Calculated properties

At the PBE level, orthorhombic GdZn3 in Pnma, no. 62 shows an E_f of -0.36 eV atom⁻¹.
At the PBE level, rosiaite-type PbSb2O6 shows a mean atomic volume of 15.3 Å³/atom. When it is measured, the volume is 14.49 Å³/atom (diffraction).
According to r²SCAN, triclinic Na4Mg3Nb2O10 in P1, no. 1 has a mean atomic volume of 11.7 Å³/atom.
At the PBE level, hexagonal NaO in P-62m, no. 189 shows a mean atomic volume of 12.8 Å³/atom. In the lab, NaO (P-62m) shows a volume of 12.40 Å³/atom (diffraction).